First-principles data

Calculations on monoclinic ordered In0.5Ga0.5AlO3 (Cm) (+0.5% strain applied along the [001] axis) with HSE06@PBE yield a computed band-gap energy of 4.50 eV. With SCAN, we obtain for rhombohedral SbAlP2 (R3m) a volume per atom of 26.3 A^3/atom. With LAK, we obtain for tetragonal ordered MnSe0.25Te0.75 (P4mm) (same cell size and shape as Fe4SeTe3) a DOS near EF (about ±0.2 eV) of 0.893 states/eV per atom, a spin polarisation of the electronic states near the Fermi level of -46.31 % and a maximum local spin moment of 2.698 μB. With PBEsol, we obtain for rhombohedral Cs2CdSe2O6 (R-3m) a volume per atom of 18.4 A^3/atom. Experiment gives it a volume of 18.52 Å³/atom (298 K, diffraction). With rev-vdW-DF2, we obtain for monoclinic ordered Al0.25Ga0.75P0.5Sb0.5 (Cm) a DOS near EF (about ±0.2 eV) of 0.323 states/eV per atom. Calculations on tetragonal SrMn2ZrO6 (P4/mmm) (under an applied pressure of 12 GPa) with AM05 yield a magnetic moment per atom of 0.50 Bohr magnetons per atom. With rev-vdW-DF2, we obtain for rhombohedral Sn4C3Ge (R3m) (biaxially strained by +2.4% in the (0001) plane, cell otherwise fixed) a computed band-gap energy of 0.00 eV. Calculations on tetragonal CoAl2 (I4/mmm) with PW91 yield a DOS near EF (about ±0.4 eV) of 0.557 states/eV per atom. Calculations on orthorhombic Sc5InN6 (Cmmm) (biaxially strained by +2% in the (100) plane, cell otherwise fixed) with PBE yield an electron effective mass of 0.29 m_e. With PBE, we obtain for Li2In3Sn2Pb (Pmmm) (+1.5% biaxial strain in the (001) plane) a volume per atom of 25.2 A^3/atom. Calculations on HfSiO4 (P-6m2) (+1% biaxial strain in the (10-10) plane) with r²SCAN (remark: without LO-TO splitting) yield a highest-frequency Γ mode without LO–TO splitting of 1178 cm-1. In experiments on unstrained HfSiO4 (I41/amd), the highest zone-centre phonon is 1018 cm⁻¹ (Raman spectroscopy). With r²SCAN, we obtain for tetragonal Fe2Co3Cu3 (P4mm) a magnetic moment per atom of 1.40 Bohr magnetons per atom. Calculations on Hf2GeO6 (P-3m1) (on the lattice of Hf2ZrO6) with r²SCAN yield a mean nearest-neighbor separation of 2.134 Å and an average Ge-site bond length (8 nearest neighbors) of 2.132 Å. With GFN1-xTB (tight binding), we obtain for trigonal ordered In0.5Ga0.5N (P3m1) (+2% biaxial strain parallel to (0001)) a volume per atom of 15.4 A^3/atom. With PBEsol, we obtain for CsCl-type RuSi (Pm-3m) (under an applied pressure of 4.5 GPa) a DOS near EF (about ±0.2 eV) of 0.126 states/eV per atom. Calculations on monoclinic Sn3Si4C5Ge2 (Cm) with PBEsol yield a minimum first-shell distance around C of 1.824 Å and a maximum first-shell bond length around carbon of 2.422 Å. With PBE, we obtain for cubic CuInAl (F-43m) (same cell size and shape as AuInAl) (remark: without LO-TO splitting) a highest-frequency Γ mode without LO–TO splitting of 150 cm-1. Calculations on orthorhombic BiCrO3 with r²SCAN yield a maximum local spin moment of 2.820 μB. In the lab, BiCrO3 (C2/c) shows an ordered moment of 2.55 μB (for Cr, by neutron diffraction). With PBE, we obtain for orthorhombic Ta2S5 (Pbam) an energy per atom referenced to the Pmm2 structure of -57.79 meV/atom. Calculations on rhombohedral Hf3V2CN4 (R3m) with AM05 yield a spin polarisation of the electronic states near the Fermi level of 7.41 % and a maximum local spin moment of 0.374 μB. With PBE, we obtain for orthorhombic HfMoCo2Si2 (Pmc21) (biaxially strained by +1.5% in the (001) plane, cell otherwise fixed) a mean nearest-neighbor separation of 2.411 Å, a minimum first-shell distance around Si of 2.269 Å and a maximum first-shell bond length around silicon of 2.745 Å. Calculations on hexagonal ordered NbSe0.5S0.5 (P-6m2) with PBE yield a DOS near EF (about ±0.2 eV) of 0.751 states/eV per atom and a mean Fermi velocity ⟨vF⟩ of 4.496 10⁵ m/s. Calculations on cubic Co9S8 (Fm-3m) (+0.75% biaxial strain parallel to (110)) with r²SCAN yield a volume per atom of 13.6 A^3/atom. As measured, unstrained Co9S8 (Fm-3m) has a volume of 14.39 Å³/atom (diffraction). With GW (G0W0 from PBE), we obtain for tetragonal ordered Cd0.5Hg0.5Br2 (P-4m2) a computed band-gap energy of 3.07 eV. Calculations on monoclinic ZrO2 with rigid-ion Morse (force field) yield a volume per atom of 11.8 A^3/atom. Experiment gives it a volume of 11.72 Å³/atom (diffraction). Calculations on monoclinic Mg3Al4 (C2/m) (+2% biaxial strain parallel to (001)) with LDA yield a volume per atom of 18.5 A^3/atom. Calculations on orthorhombic GaAlNP (Pmm2) (-0.5% biaxial strain parallel to (010)) with PBE yield a maximum first-shell bond length around nitrogen of 2.090 Å. With PET-OMAD-S (machine-learned potential), we obtain for orthorhombic TaNb2C3 (Immm) (-1% biaxial strain parallel to (001)) a volume per atom of 10.9 A^3/atom. With PBE+D3(BJ), we obtain for tetragonal ordered AlAs0.5P0.5 (P-4m2) (+3% [001] uniaxial strain, lateral dimensions fixed) (remark: without LO-TO splitting) a highest-frequency Γ mode without LO–TO splitting of 403 cm-1. With LDA, we obtain for orthorhombic PtSb4 (Ccce) (same cell size and shape as PtPb4) a computed band-gap energy of 0.00 eV. Calculations on monoclinic Bi3SbTe6 (Pm) (-1.2% strain applied along the [100] axis) with rev-vdW-DF2 yield a computed minimum direct energy gap of 0.221 eV. With PBE, we obtain for cubic RuNiSi (F-43m) a volume per atom of 14.0 A^3/atom.